Simulation summary

Formula, Symmetry, Case, Theory, Remark, Result, measured
kieserite-type H2CoSeO5, -, -, DFT-PBE, -, cell parameter a 7.087 Å; lattice constant b 8.171 Å; lattice parameter c 7.668 Å; theoretical density 3.638 g/cm³; mean NN distance 1.496 Å; lattice angle β of the conventional cell 115.3 deg, -
monoclinic ZrNbRu2Si2, Pm, at 8 GPa, DFT (LDA), -, electronic density of states near the Fermi level (within about 0.4 eV) 0.614 states/eV per atom, -
SnWO5, Cm, at 2.5 GPa, DFT-PBEsol, -, average electron effective mass 1.78 mₑ, -
hexagonal Zr4CdAlC2, P-6m2, "+1.5% biaxial strain in the (0001) plane, other dimensions held", DFT-PBEsol, -, electronic density of states near the Fermi level (within about 0.2 eV) 0.605 states/eV per atom, -
Sb4Te2Se, R-3m, -, DFT-PBEsol, -, cell volume per atom 30 Å³ per atom, -
Re2OsB2, P4/mbm, -, DFT-r2SCAN, -, cell volume per atom 11 Å³ per atom, -
orthorhombic RbCoNiF6, Imma, -, PBE+U, -, cell volume per atom 15 Å³ per atom, -
tetragonal CoNi2Al3, P4/mmm, -, DFT-PBEsol, -, cell volume per atom 12 Å³ per atom, -
orthorhombic Ta2CuAl, Pmmm, -, PET-MAD-S 1.6 (machine-learned potential), -, formation energy -0.1 eV atom⁻¹, -
Ag2IBr, Imm2, -, DFT-PBE, -, cell volume per atom 27 Å³ per atom, -
Na2SnWO6, R-3, -, DFT-PBE, -, formation energy -1.9 eV atom⁻¹, -
monoclinic B5AlP4As2, Cm, -, DFT-PBE, -, orientationally averaged effective hole mass (harmonic average) 0.256 mₑ, -
trigonal ordered InP0.5As0.5, P3m1, -, PET-OMat-S+D3(BJ) (machine-learned potential), -, softest optical mode frequency at q = 0 (negative if unstable) 28.81 1/cm, -
tetragonal La2MnCoPb2, P-4m2, -, DFT-r2SCAN, doubtful, cell volume per atom 27 Å³ per atom, -
trigonal InGaAlP3, P3m1, +2% biaxial strain in the (0001) plane, DFT-PBEsol, without LO-TO splitting, ω_max(Γ) 425 1/cm, -
cubic CsSe2O6, Fd-3m, -, DFT-PBE, -, formation energy -0.7 eV atom⁻¹, -
rhombohedral PdNi, R-3m, +0.75% biaxial strain in the (0001) plane, revTPSS, -, net spin moment 0.5 Bohr magnetons per atom, -
rhombohedral Ba4GeSeTe4, R3m, -, MACE-MPA-0 (machine-learned potential), without LO-TO splitting, ω_max(Γ) 137 1/cm, -
CaMnCO4, Ccc2, -, PBE+U, -, "calculated lowest unoccupied minus highest occupied band energy on the Brillouin-zone sampling grid (can exceed the band gap, 0 if smaller than 0.1 eV) 2.71 eV", -
rhombohedral GaAl6P7, R3m, -, MACE-MPA-0+D3(BJ) (machine-learned potential), -, G_Hill 43.05 GPa; Young's modulus E in the Hill approximation 112.8 GPa; elastic stiffness coefficient c11 169.2 GPa; elastic stiffness coefficient c12 70.65 GPa; elastic stiffness coefficient c13 57.59 GPa; elastic stiffness coefficient c33 180.1 GPa, -
LaPdIn2, Cmmm, -, r2SCAN+rVV10, doubtful: it includes the strain energy of another functional's geometry, formation energy -0.7 eV atom⁻¹, -
hexagonal Zr4AlN3, P63/mmc, -, PET-MAD-S 1.6 (machine-learned potential), without LO-TO splitting, ω_max(Γ) 508 1/cm, -
monoclinic NaCu7O4, P2/m, -, B3LYP, -, calculated lowest direct band-gap energy E_dir 2.618 eV, -
orthorhombic YBiAlN3, Imm2, at 4 GPa, PET-MAD-S 1.6 (machine-learned potential), -, cell volume per atom 13 Å³ per atom, -
CoTe, P63/mmc, -, PET-OMat-S (machine-learned potential), -, formation energy -0.1 eV atom⁻¹, "formation enthalpy = -37.6 kJ/mol (NiAs type, 298 K)"
tetragonal NbZr2TiO8, P-4m2, -, DFT-PBE, doubtful, electronic density of states near the Fermi level (within about 0.4 eV) 0.304 states/eV per atom; spin polarization ratio near the Fermi energy 35.84 %; maximum local spin moment 0.394 μ_B, -
trigonal ordered Ga0.5In0.5N, P3m1, -, GW (G₀W₀@PBE), -, calculated lowest direct band-gap energy E_dir 0.758 eV, "Ga0.5In0.5N (alloy, wurtzite, P63mc): band gap = 1.75 eV (film, 295 K, optical absorption)"
SnGe, F-43m, -, DFT-PBEsol, -, cell volume per atom 29 Å³ per atom, -
trigonal AlB3N2As2, P3m1, -, SevenNet-0 (machine-learned potential), doubtful: it includes the strain energy of another functional's geometry, formation energy 0.1 eV atom⁻¹, -
Rb2Ni3GeF12, R-3m, -, PBE+U, -, "calculated lowest unoccupied minus highest occupied band energy on the Brillouin-zone sampling grid (can exceed the band gap, 0 if smaller than 0.1 eV) 3.73 eV", -
anti-Ruddlesden-Popper Sr4Sb2O, I4/mmm, on the lattice of Sr4Bi2O, DFT-PBEsol, without LO-TO splitting, ω_max(Γ) 283 1/cm, -
PbCdI4, P3m1, +3.6% biaxial strain in the (0001) plane, PBE+D3(BJ), -, cell parameter a 4.528 Å; lattice parameter c 13.52 Å; theoretical density 5.724 g/cm³; mean NN distance 3.151 Å; smallest first-neighbour distance of lead 3.235 Å; distance from Pb to its farthest first-shell neighbor 3.236 Å, -